{"formula": "kesterite Cu₂ZnSnS₄", "case": "substitutional magnesium impurity at the zinc site (Mg_Zn), 1/4 substitution", "xc": "PBEsol", "calculated HOMO-LUMO gap [eV]": 0.185, "calculated largest energy gap near the Fermi level [eV]": 0.325}
{"formula": "AlSb", "sg": "F-43m", "case": "(110) surface, 10.9 Å film", "xc": "TPSS", "EA [eV]": 4.36, "measured": "electron affinity = 3.6 eV (single crystal, (110) face, 300 K)"}
{"formula": "orthorhombic MgInAl₂Si₂", "sg": "Pmn2₁, #31", "case": "(100) face, 6.0 Å slab", "xc": "PBE", "vacuum work function [eV]": 4.11}
{"formula": "monoclinic PtPdS₄", "sg": "P2/m, #10", "case": "sheet, 2L", "xc": "PBE", "IP [eV]": 5.37}
{"formula": "TiSiN2O", "sg": "Cc", "case": "neutral O vacancy, 30-atom cell, from the pure elements", "xc": "PBEsol", "defect formation energy [eV]": 5.59}
{"formula": "hexagonal AlS", "sg": "P6₃mc, #186", "case": "substitutional iodine impurity at the sulfur site (I_S) (site 1 of 4), 1/24 substitution", "xc": "PBEsol+D3(BJ)", "remark": "doubtful", "M_tot per cell [μ_B]": 0.271, "largest local spin magnetic moment μ_spin [μ_B]": 0.009}
{"formula": "monoclinic Bi₃SbTe₆", "sg": "Cm, #8", "xc": "LDA", "calculated energy band gap [eV]": 0.15}
{"formula": "InAs", "case": "(110) film, about 9 Å thick, with N for the outermost As", "xc": "PBE+D3(BJ)", "IP [eV]": 4.79}
{"formula": "wurtzite GaAs", "sg": "P6₃mc, #186", "case": "(11-20) face, 6.1 Å slab", "xc": "PBE+D3(BJ)", "EA [eV]": 4.42, "measured": "GaAs (F-43m): electron affinity = 4.07 eV (300 K)"}
{"formula": "cubic LiI", "sg": "Fm-3m, #225", "xc": "LAK", "remark": "doubtful: it includes the strain energy of another functional's geometry", "formation enthalpy [eV/atom]": -1.45, "measured": "formation enthalpy = -270.3 kJ/mol (cubic, 298 K)"}
{"formula": "rhombohedral MoSeTe", "sg": "R3m, #160", "case": "sheet, 2L", "xc": "LDA", "remark": "doubtful", "IP [eV]": 4.30}
{"formula": "melonite (NiTe₂)", "case": "(10-10) face, 16.6 Å slab", "xc": "PBEsol", "average nearest-neighbor distance ⟨d_NN⟩ [Å]": 2.519, "slab thickness between the outermost nuclei [Å]": 15.19, "shortest nearest-neighbor distance [Å]": 2.491}
{"formula": "hexagonal NaGeN", "sg": "P6₃mc, #186", "case": "(11-20) face, 9.3 Å slab", "xc": "HSE06", "calculated minimum direct band gap [eV]": 1.630}
{"formula": "tetragonal HfZrC₂", "sg": "P4/mmm, #123", "case": "substitutional oxygen impurity at the carbon site (O_C) (next to 2 Hf and 4 Zr), 25% O substitution", "xc": "RPBE", "D(E) averaged from about 0.4 eV below to about 0.4 eV above E_F [states/eV per atom]": 0.226}
{"formula": "Rh3CuPd2", "sg": "P-62m", "xc": "PET-OMat-S (machine-learned potential)", "bulk modulus K [GPa]": 196}
{"formula": "cubic BAs", "sg": "F-43m, #216", "case": "substitutional tin impurity at the arsenic site (Sn_As), 1/27 substitution", "xc": "optB88-vdW", "calculated largest energy gap near the Fermi level [eV]": 1.076, "calculated HOMO-LUMO gap [eV]": 0.000, "measured": "undoped BAs (cubic (zinc blende), F-43m): band gap = 1.82 eV (single crystal, 300 K, UV-visible absorption)"}
{"formula": "Bi3FeNi2S8", "sg": "R-3m", "xc": "PET-OMat-S (machine-learned potential)", "formation enthalpy [eV/atom]": -0.18}
{"formula": "Ta2NbSi6", "sg": "C222", "case": "(001) surface, 13.1 Å film", "xc": "PBE", "remark": "doubtful: it includes the strain energy of another functional's geometry", "E_surf [J/m2]": 2.44}
{"formula": "MoSi2-type Hf₂Cu", "sg": "I4/mmm, #139", "case": "(001) face, 11.0 Å slab", "xc": "r2SCAN", "D(E) averaged from about 0.2 eV below to about 0.2 eV above E_F [states/eV per atom]": 1.646}
{"formula": "hexagonal RhCo", "sg": "P-6m2, #187", "case": "(11-20) face, 3.9 Å slab", "xc": "vdW-DF-cx", "remark": "doubtful: it includes the strain energy of another functional's geometry", "E_surf [J/m2]": 3.07}
{"formula": "monoclinic Ti₅NbN₆", "sg": "C2/m, #12", "xc": "PBE", "D(E) averaged from about 0.4 eV below to about 0.4 eV above E_F [states/eV per atom]": 0.413}
{"formula": "Bi2Sb4Te9", "sg": "C2/m", "xc": "PET-OMat-S+D3(BJ) (machine-learned potential)", "remark": "without LO-TO splitting", "maximum zone-center phonon frequency (no LO-TO splitting) [cm-1]": 159}
{"formula": "monoclinic Co₂Au₂In₃Al₃", "sg": "Pm, #6", "xc": "LDA", "calculated energy band gap [eV]": 0.00}
{"formula": "Si2CGe", "sg": "P3m1", "case": "(11-20) surface, 5.2 Å film", "xc": "PBE", "remark": "doubtful: it includes the strain energy of another functional's geometry", "E_surf [J/m2]": 0.47}
{"formula": "α′-Ag3In", "sg": "Pm-3m", "case": "neutral In interstitial, 32-atom cell", "xc": "PBE", "D(E) averaged from about 0.4 eV below to about 0.4 eV above E_F [states/eV per atom]": 0.300}
{"formula": "tetragonal NbRuAl₂", "sg": "I-4m2, #119", "case": "(100) face, 7.9 Å slab", "xc": "PBE", "D(E) averaged from about 0.2 eV below to about 0.2 eV above E_F [states/eV per atom]": 0.415}
{"formula": "TiO2", "sg": "P3121", "xc": "SevenNet-l3i5+D3(BJ) (machine-learned potential)", "V/N [Å3/atom]": 17.0, "measured": "TiO2 (P42/mnm): volume = 10.40 Å³/atom (diffraction)"}
{"formula": "hexagonal close-packed Tc", "case": "(0001) face, 17.6 Å slab", "xc": "PBE", "E_surf [J/m2]": 2.19}
{"formula": "triclinic Al₂AsSb", "sg": "P1, #1", "case": "substitutional sulfur impurity at the arsenic site (S_As) (site 3 of 3), 1/6 substitution", "xc": "PBE+D3", "remark": "doubtful: it includes the strain energy of another functional's geometry", "energy of substitution [eV]": 0.13}
{"formula": "hexagonal Rb₂CO₃", "sg": "P6₃/mcm, #193", "case": "(10-11) face, 4.1 Å slab", "xc": "MACE-MPA-0 (machine-learned potential)", "E_surf [J/m2]": 0.14}
{"formula": "Cd3Br5Cl", "sg": "Cm", "xc": "PBEsol+D3(BJ)", "remark": "doubtful: it includes the strain energy of another functional's geometry", "excess enthalpy over a mechanical mixture of R-3m CdCl₂ and R-3m CdBr₂ [meV atom⁻¹]": 1.865}
{"formula": "rhombohedral BiAsSe₂Te", "sg": "R3m, #160", "case": "sheet, 1L", "xc": "HSE06@PBE", "remark": "doubtful", "IP [eV]": 6.01}